Calculated properties

formula	space group	system	functional	mean atomic volume [Å3/atom]	measured
AlAu	Cmmm, orthorhombic	-	GGA-PBEsol	17	-
NiPtCo₄	P6̄m2, hexagonal	-	r²SCAN	12	-
YbLaH₂O₄	Pm, monoclinic	-	r²SCAN	12	-
Zn₂Cs₂SbP	Pmmn, orthorhombic	-	GGA-PBEsol	31	-
Al5Sb3As2	C2	-	DFT-LDA	26	-
Ca3MgGe6	Pm	-	PET-OMat-S (machine-learned potential)	27	-
TiTaSi₄	P2/c, monoclinic	-	r²SCAN	14	-
K3RhO4	I4/mmm	-	MACE-MPA-0 (machine-learned potential)	18	-
Al₅Ni₂Hf	I4/mmm, tetragonal	(001) in-plane biaxial strain of -1.5%	optB88-vdW	15	-
B₅PBi₂Sb₂	Imm2, orthorhombic	-	MS2	17	-
Tl₂SnGeP₄	Fmm2, orthorhombic	-	r²SCAN	25	-
CoTlF₃	P4/mmm, tetragonal	-	PET-OMat-S (machine-learned potential)	15	-
Pt3SSe5	Cm	-	rev-vdW-DF2	20	-
SrB₆	Pm3̄m, cubic	-	optB88-vdW	11	-
Mo2VReS8	Imm2	+1.2% biaxial strain in the (010) plane	rev-vdW-DF2	18	-
FePt4Zn	P4/mmm	-	PET-OMat-S (machine-learned potential)	15	-
Co₂Ir₂Ru₃	R3̄m, rhombohedral	-	GGA-PBEsol	13	-
Cu₄Zr₆LuY	I4mm, tetragonal	-	r²SCAN	20	-
MnY₂S₄	Fd3̄m, cubic	ε_[001] = +3%, uniaxial	GGA-PBEsol	23	-
Cu₆Ni	C2/m, monoclinic	ε_[010] = -1.5%, uniaxial	MEAM (force field)	12	-
SNF	P4̄2₁c, tetragonal	pressure: 3 GPa	rev-vdW-DF2	13	-
Ba2Mn2Rh2As3P	C2	-	r²SCAN	20	-
Sc₄GeAsTe₂	P2/m, monoclinic	-	r²SCAN	23	-
Pb2SiS4	P21/m	-	GGA-PBEsol	24	Pb2SiS4 (P21/c): volume = 24.43 Å³/atom (diffraction)